Calculated properties

PET-OMat-S (machine-learned potential) predicts that β-strontium disilicide has a heat of formation of -0.37 eV per atom. When it is measured, the formation enthalpy is -120.9 kJ/mol, or -0.4177 eV/atom (298 K, Knudsen effusion mass spectrometry and weight loss).